r2SCAN gives lithium metal (#229) a volume of 21.1 Å³/atom. When it is measured, the volume is 21.61 Å³/atom (293 K, diffraction).
PBE+D3 predicts that γ'-MoC (P63/mmc) has a volume of 10.3 Å³/atom.
PET-MAD (a learned potential that was trained on r2SCAN), at its own relaxed structure and not DFT's predicts that Heusler Ru2TiSn (#225) has a volume of 15.3 Å³/atom.
r2SCAN+D4 gives Zr2InC MAX phase (P63/mmc) a volume of 18.3 Å³/atom.
LDA gives pyrophanite (manganese(II) titanate) (#148) a volume of 10.1 Å³/atom. In the lab, it shows a volume of 10.89 Å³/atom (diffraction).
optB88-vdW predicts that spinel cadmium chromium selenide (#227) has a volume of 22.8 Å³/atom. In the lab, CdCr2Se4 (Fd-3m) shows a volume of 22.07 Å³/atom (diffraction).
LAK gives YbTe (Fm-3m) a volume of 32.5 Å³/atom. Measurements on YbTe (Fm-3m) find a volume of 32.25 Å³/atom (diffraction).
revPBE predicts that vacancy-ordered double perovskite Rb2TeBr6 (Fm-3m) has a volume of 43.1 Å³/atom.